According to PBEsol, Na2ScSbTe4 (P2/m, monoclinic) has a bulk modulus of 33 GPa.
In experiments on Mg2V2O7 (P-1), the static permittivity is 10.5 (polycrystal, microwave dielectric measurement). According to r2SCAN, Mg2V2O7 (P-1) has a static dielectric constant of 11.8.
According to PBEsol, NaCdBi (F-43m, cubic) has a longitudinal speed of sound in a polycrystal of 2.795 km/s, a transverse speed of sound in a polycrystal of 1.479 km/s and an elastic Debye temperature of 159.7 K.
At the PBEsol level, PdNiSb (F-43m, cubic) shows a bulk modulus of 145 GPa.
At the PBEsol level, Y6TeO12 (R-3, rhombohedral) (remark: without LO-TO splitting) shows a highest zone-center phonon frequency of 679 cm-1.
According to r²SCAN+D3(BJ)-ATM, GaAl2B2N5 (Cm, monoclinic) has a formation energy of -1.07 eV/atom.
According to rMS-RPBEl, ZnCo2In (P4/mmm, tetragonal) has a density of states within about 0.2 eV of the Fermi level of 0.517 states/eV per atom and a mean Fermi velocity of 4.145 10⁵ m/s.
At the PBEsol level, Ca2GaSi3 (Pmm2) (remark: without LO-TO splitting) shows a highest zone-center phonon frequency of 443 cm-1.
At the PET-MAD-S 1.6 (machine-learned potential) level, MgGeN2 (P3m1, trigonal) shows a formation energy of -0.54 eV/atom.
At the PBEsol level, ScHf4Ti (Amm2, orthorhombic) shows a volume of 20.9 Å³/atom.
According to AM05, PdIn (R-3m, rhombohedral) (remark: doubtful: it includes the strain energy of another functional's geometry) has an energy relative to the P213 structure of 148.0 meV/atom.
According to r2SCAN, Ga3P2As (P-4m2, tetragonal) has a lowest optical phonon at the zone centre (negative if imaginary) of 63.43 cm⁻¹, a mean lattice thermal conductivity at 300 K of 38.76 W/(m K), a lattice thermal conductivity across the c axis at 300 K of 42.92 W/(m K), a lattice thermal conductivity along the c axis at 300 K of 30.43 W/(m K) and a mean lattice thermal conductivity at 300 K with a single isotope of each element of 39.91 W/(m K).
At the SevenNet-l3i5 (machine-learned potential) level, Al7P2As3Sb2 (R3m, rhombohedral) shows a formation energy of -0.41 eV/atom.
At the HSE06 level, In4AlAs2Sb3 (Imm2, orthorhombic) shows a calculated smallest direct gap of 0.415 eV and a hole mass (harmonic mean over directions) of 0.073 m_e.
In experiments on unstrained CuInS2 (I-42d), the volume is 21.04 Å³/atom (diffraction). At the HSE06 level, roquesite (CuInS2) ((100)-plane biaxial strain: -3%) shows a volume of 21.1 Å³/atom.
At the PBEsol level, HfIr3 (Pm-3m, cubic) (+0.75% shear deformation between [001] and [110]) shows a lowest optical phonon at the zone centre (negative if imaginary) of 132.7 cm⁻¹.
According to r2SCAN, CsKAsH (P3m1, trigonal) has a volume of 33.5 Å³/atom.
At the HSE06 level, Au4MnCu (P2/m) shows a volume of 16.5 Å³/atom.
According to mTASK, SnTi2S2Se4 (C2, monoclinic) has a calculated band gap of 0.41 eV.
According to PBEsol, HfNb3P2 (I4mm, tetragonal) has a Drude plasma energy (mean over directions) of 4.432 eV, a Drude plasma energy (in the basal plane) of 4.391 eV, a Drude plasma energy (along c) of 4.513 eV, a resistivity times mean free path, ρλ (mean over directions) of 11.48 10⁻¹⁶ Ω m², a resistivity times mean free path, ρλ (in the basal plane) of 11.94 10⁻¹⁶ Ω m² and a resistivity times mean free path, ρλ (along c) of 10.65 10⁻¹⁶ Ω m².
At the LDA+SOC level, YRhC2 (Amm2, orthorhombic) (ε = +2% along [010], all other strain components zero) (remark: doubtful) shows a mean Fermi velocity of 3.490 10⁵ m/s.
According to PET-OMat-S (machine-learned potential), SrIrGe3 (I4mm, tetragonal) (remark: without LO-TO splitting) has a highest zone-center phonon frequency of 227 cm-1.
According to PBEsol, La3As2Se (Immm, orthorhombic) (at the lattice parameters of La3As2S) has a lowest optical phonon at the zone centre (negative if imaginary) of 85.01 cm⁻¹.
According to HSE06, VB2 (R-3m, rhombohedral) has a lowest optical phonon at the zone centre (negative if imaginary) of 293.2 cm⁻¹.